Calculated properties

DFT-r2SCAN predicts that cubic YCoZn<sub>4</sub> [F-43m] has a volume of 15.5 Å³/atom.

DFT-r2SCAN gives Zr2Pt [Pnma] a volume of 20.9 Å³/atom.

r²SCAN+rVV10 predicts that monoclinic Al<sub>2</sub>TeSeCl<sub>2</sub> [Cm] has a volume of 28.6 Å³/atom.

r²SCAN+U gives Ba3Mn2O5F2 [I4/mmm] a volume of 14.8 Å³/atom.

DFT-r2SCAN predicts that monoclinic IrAuSb<sub>4</sub> [P2<sub>1</sub>/c] has a volume of 23.5 Å³/atom.

DFT-r2SCAN gives LaFe2In [Pmma] a volume of 20.7 Å³/atom.

DFT-r2SCAN predicts that tetragonal Y<sub>2</sub>Ni<sub>4</sub>GeP<sub>3</sub> [P4mm] has a volume of 14.4 Å³/atom.

r²SCAN+U predicts that triclinic Na<sub>3</sub>V(SO<sub>4</sub>)<sub>3</sub> [P-1] has a volume of 12.4 Å³/atom. Experiment gives Na3V(SO4)3 (R-3) a volume of 12.47 Å³/atom (293 K, diffraction).

DFT-r2SCAN gives monoclinic ScHf<sub>3</sub>C<sub>4</sub> [P2/c] a volume of 12.5 Å³/atom.

DFT-r2SCAN predicts that orthorhombic Na<sub>2</sub>Eu(CO<sub>3</sub>)F<sub>3</sub> [Pbca] has a volume of 12.5 Å³/atom. When it is measured, the volume is 12.52 Å³/atom (diffraction).

r²SCAN+rVV10 predicts that orthorhombic CsHBrCl [Ima2] has a volume of 31.4 Å³/atom.

DFT-r2SCAN predicts that monoclinic Ba<sub>7</sub>Sr<sub>2</sub>Ag<sub>2</sub> [Cm] has a volume of 54.9 Å³/atom.